Calculated properties

When Ba24AgMo7O48 in P-1 is calculated with DFT (r2SCAN), the average volume per atom is 16.2 Å³ per atom.
When Li3Pd (Fm-3m) is measured, the volume is 14.80 Å³/atom (diffraction). When Li$_3$Pd in Fm-3m is calculated with DFT (r2SCAN), the average volume per atom is 14.5 Å³ per atom.